DFT results

| Crystal | Symmetry | System | Theory | Cell volume per atom [A^3/atom] | experiment |
|---|---|---|---|---|---|
| Ag₂Zn₂AlGaTe₆ | No. 1 | - | BEEF-vdW | 31.7 | - |
| GaB₃N₂P₂ | No. 44 | - | r2SCAN+D3(BJ) | 13.5 | - |
| Zn5S3SeTe | R3m | - | PBEsol | 21.5 | - |
| CaRu₂GeAs | No. 107 | - | PET-MAD-S 1.6 (machine-learned potential) | 18.0 | - |
| CdBeZn₂S₄ | No. 156 | - | PBEsol | 19.2 | - |
| AgPt₂Zn | No. 119 | - | HSE06 | 15.4 | - |
| BaTiS3 | Cmmm | - | PBEsol | 21.7 | BaTiS3 (P63/mmc): volume = 22.92 Å³/atom (diffraction) |
| BaMg₄Sn₂Si | No. 123 | - | PET-MAD-S 1.6 (machine-learned potential) | 26.1 | - |
| CsRbS | No. 131 | - | r2SCAN | 42.5 | - |
| CsK₂Br₃ | No. 71 | - | LAK | 39.8 | - |
| PtPbSe | Pca21 | - | PBEsol | 21.7 | - |
| Cu₂Te₂S | No. 12 | +3% (001) biaxial strain | HSE03 | 23.4 | - |
| strontium zinc oxide (SrZnO₂) | No. 166 | - | PBEsol | 18.4 | SrZnO2 (Pnma): volume = 13.90 Å³/atom (diffraction) |
| cubic sodium antimonide | - | under uniaxial strain of +0.5% in the [001] direction | MACE-MPA-0 (machine-learned potential) | 26.3 | unstrained Na3Sb (P63/mmc): volume = 29.48 Å³/atom (diffraction) |
| VRe₂ | No. 139 | - | BEEF-vdW | 14.3 | - |
| Ti₂CoGa₃ | No. 123 | - | r2SCAN+rVV10 | 14.1 | - |
| Pd₂PtIn₃ | No. 164 | - | LAK | 18.9 | - |
| CaN2Cl2 | C2/m | - | HSE06+D3 | 26.4 | - |
| ZnSn | No. 221 | - | vdW-DF3-opt2 | 21.7 | - |
| LaAgSeTe | No. 166 | - | r2SCAN+SOC | 29.8 | - |
| BaAlSn | No. 187 | - | r2SCAN | 32.6 | - |
| Y₃ZnCu₂ | No. 123 | - | PET-MAD-S 1.6 (machine-learned potential) | 21.4 | - |
| Y₅InN₆ | No. 10 | +1.6% (010) biaxial strain | PBEsol | 14.4 | - |
| CaAg2SiS3Se | P1 | - | HSE06 | 22.8 | - |